DFT results

| Crystal | Symmetry | Case | Method | Result | expt. |
|---|---|---|---|---|---|
| ordered Hf0.25Zr0.75O2 | P-4m2, No. 115 | (001) in-plane biaxial strain of -0.8% | PBEsol | unit-cell parameter a 3.551 Å; unit cell dimension c 10.38 Å; crystallographic density D_x 7.364 g cm⁻³; ⟨d_NN⟩ 2.064 Å; shortest bond length from Zr to its first coordination sphere 2.065 Å; maximum distance from Zr to its first-shell neighbors 2.067 Å | - |
| CdZn6O7 | Imm2 | +0.8% biaxial strain in the (010) plane | PBEsol | unit-cell parameter a 3.287 Å; unit-cell parameter b 22.85 Å; unit cell dimension c 4.650 Å; crystallographic density D_x 5.864 g cm⁻³; ⟨d_NN⟩ 1.991 Å; shortest bond length from O to its first coordination sphere 1.967 Å | - |
| Sn2Pb2Au | Ccc2, No. 37 | (001) in-plane biaxial strain of +1% | r²SCAN | unit-cell parameter a 6.813 Å; unit-cell parameter b 12.22 Å; unit cell dimension c 6.637 Å; crystallographic density D_x 10.21 g cm⁻³; ⟨d_NN⟩ 2.933 Å; shortest bond length from Au to its first coordination sphere 2.879 Å | - |
| NiWTi2Si4 | Pm, No. 6 | - | PBEsol | unit-cell parameter a 4.966 Å; unit-cell parameter b 3.654 Å; unit cell dimension c 6.088 Å; crystallographic density D_x 6.835 g cm⁻³; ⟨d_NN⟩ 2.399 Å; conventional unit cell angle β 97.66 degrees | - |
| Co12LaB6 | R-3m, No. 166 | - | PBE | unit-cell parameter a 9.448 Å; unit cell dimension c 7.445 Å | a = 9.53, c = 7.498 Å (SrNi12B6 type, 300 K) |
| SrSi6N8 | Imm2, No. 44 | - | PBEsol | unit-cell parameter a 7.888 Å; unit-cell parameter b 9.301 Å; unit cell dimension c 4.813 Å; crystallographic density D_x 3.463 g cm⁻³; ⟨d_NN⟩ 1.780 Å | a = 7.855, b = 9.26, c = 4.801 Å (single crystal, single-crystal X-ray diffraction, on the paper's own axes) |
| ZnFe3Rb2F12 | C2/m, No. 12 | - | PBE+U | unit-cell parameter a 12.78 Å; unit-cell parameter b 7.475 Å; unit cell dimension c 7.463 Å; conventional unit cell angle β 124.5 degrees | - |
| beta-AlGaO3 | - | (001) in-plane biaxial strain of -1% | PBEsol | unit-cell parameter a 11.99 Å; unit-cell parameter b 2.970 Å; unit cell dimension c 5.752 Å; crystallographic density D_x 4.826 g cm⁻³; ⟨d_NN⟩ 1.805 Å; shortest bond length from Al to its first coordination sphere 1.763 Å | - |
| Fe2LaBaO6 | Fm-3m, No. 225 | -1% uniaxial strain parallel to [111] | PBEsol | unit-cell parameter a 7.686 Å; crystallographic density D_x 7.081 g cm⁻³; ⟨d_NN⟩ 2.078 Å; shortest bond length from La to its first coordination sphere 2.706 Å; maximum distance from La to its first-shell neighbors 2.729 Å; mean strain normal to the load axis 0.248 % | - |
| ordered Hf0.5Zr0.5Se2 | C2/m, No. 12 | -2% uniaxial strain parallel to [100] | PBE+D3(BJ) | unit-cell parameter a 13.45 Å; unit-cell parameter b 3.740 Å; unit cell dimension c 6.435 Å; crystallographic density D_x 6.753 g cm⁻³; ⟨d_NN⟩ 2.667 Å; shortest bond length from Se to its first coordination sphere 2.663 Å | - |
| β1-ZnNi | - | (001) in-plane biaxial strain of +2% | PBE | unit-cell parameter a 2.765 Å; unit cell dimension c 3.184 Å; crystallographic density D_x 8.461 g cm⁻³; ⟨d_NN⟩ 2.522 Å; shortest bond length from Ni to its first coordination sphere 2.522 Å; maximum distance from Ni to its first-shell neighbors 2.765 Å | unstrained ZnNi (L1_0, P4/mmm): a = 2.73, c = 3.19 Å |
| MoReS4 | P-6m2 | - | rev-vdW-DF2 | unit-cell parameter a 3.171 Å; unit cell dimension c 12.16 Å; crystallographic density D_x 6.437 g cm⁻³; ⟨d_NN⟩ 2.408 Å | - |
| Ir3TiO8 | P2/m, No. 10 | - | LDA | unit-cell parameter a 4.476 Å; unit-cell parameter b 3.108 Å; unit cell dimension c 8.973 Å; crystallographic density D_x 10.01 g cm⁻³; ⟨d_NN⟩ 1.949 Å; conventional unit cell angle β 90.01 degrees | - |
| La2MnIrO6 | P21/c | - | PBE+U | unit-cell parameter a 5.617 Å; unit-cell parameter b 5.852 Å; unit cell dimension c 9.761 Å; conventional unit cell angle β 124.9 degrees | - |
| NaV4Mn3O12 | P-1 | - | PBE+U | unit-cell parameter a 6.477 Å; unit-cell parameter b 6.477 Å; unit cell dimension c 6.480 Å | - |
| PbMg2I6 | R3m | -0.8% uniaxial strain along [0001] | PBE+D3(BJ) | unit-cell parameter a 4.233 Å; unit cell dimension c 62.29 Å; crystallographic density D_x 5.242 g cm⁻³; ⟨d_NN⟩ 3.026 Å; shortest bond length from I to its first coordination sphere 2.940 Å; maximum distance from I to its first-shell neighbors 3.199 Å | - |
| LiSrTiH6 | F-43m | -2% uniaxial strain along [111] | PBEsol | unit-cell parameter a 7.561 Å; crystallographic density D_x 2.283 g cm⁻³; ⟨d_NN⟩ 1.940 Å; shortest bond length from Li to its first coordination sphere 1.904 Å; maximum distance from Li to its first-shell neighbors 1.963 Å; mean strain normal to the load axis 0.717 % | - |
| silica | C2/c, No. 15 | - | PBE | unit-cell parameter a 8.961 Å; unit-cell parameter b 5.019 Å; unit cell dimension c 8.948 Å; crystallographic density D_x 2.135 g cm⁻³; ⟨d_NN⟩ 1.620 Å; conventional unit cell angle β 111.7 degrees | SiO2 (hexagonal quartz-like): density 2.65 g/cm³ |
| ordered Ga0.5Al0.5N | Pmc21, No. 26 | -1% uniaxial strain parallel to [010] | PBEsol | unit-cell parameter a 3.159 Å; unit-cell parameter b 5.387 Å; unit cell dimension c 5.106 Å; crystallographic density D_x 4.767 g cm⁻³; ⟨d_NN⟩ 1.900 Å; shortest bond length from Ga to its first coordination sphere 1.941 Å | - |
| ordered Ge1.5Si1.5N4 | Imm2, No. 44 | - | PBE | unit-cell parameter a 5.680 Å; unit-cell parameter b 5.705 Å; unit cell dimension c 8.053 Å; crystallographic density D_x 5.271 g cm⁻³; ⟨d_NN⟩ 1.870 Å | - |
| Ni12Nd2As7 | P-6, No. 174 | - | PBE | unit-cell parameter a 9.388 Å; unit cell dimension c 3.895 Å | - |
| ordered In0.5Ga0.5Se | - | 2D slab | r²SCAN | unit-cell parameter a 3.894 Å; ⟨d_NN⟩ 2.562 Å; vertical distance between the top and bottom atoms 5.070 Å | - |
| wurtzite beryllium selenide | P63mc, No. 186 | (0001) in-plane biaxial strain of -3% | PBEsol | unit-cell parameter a 3.511 Å; unit cell dimension c 6.036 Å; crystallographic density D_x 4.536 g cm⁻³; ⟨d_NN⟩ 2.177 Å; shortest bond length from Be to its first coordination sphere 2.177 Å; maximum distance from Be to its first-shell neighbors 2.223 Å | unstrained BeSe (sphalerite, F-43m): density 4.315 g/cm³ |
| GeBi2As2I2 | R-3m, No. 166 | - | rev-vdW-DF2 | unit-cell parameter a 4.198 Å; unit cell dimension c 41.64 Å; crystallographic density D_x 7.009 g cm⁻³; ⟨d_NN⟩ 2.988 Å | - |
| NiRu3 | Cmc21, No. 36 | -2% uniaxial strain parallel to [001] | PBE | unit-cell parameter a 8.530 Å; unit-cell parameter b 5.360 Å; unit cell dimension c 4.558 Å; crystallographic density D_x 11.54 g cm⁻³; ⟨d_NN⟩ 2.614 Å; shortest bond length from Ni to its first coordination sphere 2.622 Å | - |
| TiZr2Pb3O9 | Amm2, No. 38 | - | r²SCAN | unit-cell parameter a 4.058 Å; unit-cell parameter b 17.42 Å; unit cell dimension c 5.922 Å; crystallographic density D_x 7.901 g cm⁻³; ⟨d_NN⟩ 2.061 Å; shortest bond length from Pb to its first coordination sphere 2.369 Å | - |
| Al10CoTb2 | I4/mmm, No. 139 | - | PBE | unit-cell parameter a 4.189 Å; unit cell dimension c 27.95 Å | - |
| CuAuSb | Pmm2, No. 25 | - | PBEsol | unit-cell parameter a 4.051 Å; unit-cell parameter b 4.211 Å; unit cell dimension c 6.441 Å; crystallographic density D_x 11.55 g cm⁻³; ⟨d_NN⟩ 2.669 Å; shortest bond length from Au to its first coordination sphere 2.622 Å | - |
| Fe5Mn | P-3m1, No. 164 | (0001) in-plane biaxial strain of +0.75% | PBEsol | unit-cell parameter a 3.963 Å; unit cell dimension c 4.795 Å; crystallographic density D_x 8.509 g cm⁻³; ⟨d_NN⟩ 2.392 Å; shortest bond length from Mn to its first coordination sphere 2.397 Å; maximum distance from Mn to its first-shell neighbors 2.423 Å | - |
| TaNbO5 | Cmcm | - | PBE | unit-cell parameter a 7.462 Å; unit-cell parameter b 9.633 Å; unit cell dimension c 7.466 Å; crystallographic density D_x 4.380 g cm⁻³; ⟨d_NN⟩ 1.916 Å | - |
| Co6MgGe3Si3 | P-6m2, No. 187 | (0001) in-plane biaxial strain of -2.4% | PBE | unit-cell parameter a 4.875 Å; unit cell dimension c 7.616 Å; crystallographic density D_x 7.206 g cm⁻³; ⟨d_NN⟩ 2.381 Å; shortest bond length from Ge to its first coordination sphere 2.407 Å; maximum distance from Ge to its first-shell neighbors 2.570 Å | - |
| ordered Hf0.5Zr0.5O2 | Pmmn, No. 59 | - | PBE | unit-cell parameter a 3.608 Å; unit-cell parameter b 3.608 Å; unit cell dimension c 10.49 Å; crystallographic density D_x 8.113 g cm⁻³; ⟨d_NN⟩ 2.076 Å | - |